First-principles data

Ba2ZrSnO6 (space group Fm-3m), Se replacing O (Se(O)), on 1 of 24 sublattice sites by MVS → calculated widest gap near the Fermi level 4.203 eV, calculated gap between filled and empty levels 4.203 eV; vs lab value: undoped BaZr0.5Sn0.5O3 (alloy, Pm-3m): band gap 4.2 eV (UV-vis diffuse reflectance at room temperature)
Cu2CdSiS4 (space group Pmn2_1) by HSE06 hybrid DFT → calculated widest gap near the Fermi level 2.366 eV, calculated gap between filled and empty levels 2.366 eV; vs lab value: band gap 2.45 eV (orthorhombic)
Na2LaO6I (space group R-3) by DFT (PBEsol) → calculated widest gap near the Fermi level 2.622 eV, calculated gap between filled and empty levels 2.622 eV
triclinic CaGe2O5 by MS-B86bl → calculated widest gap near the Fermi level 3.151 eV, calculated gap between filled and empty levels 3.151 eV